crystal & space group & theory & enthalpy of formation [eV/atom] & expt. \\
\hline
scandium monosulphide (ScS) & P6$_3$/mmc & r²SCAN & -2.06 & ScS (Fm-3m): formation enthalpy -413 kJ/mol (powder, 298 K, mass-loss Knudsen effusion) \\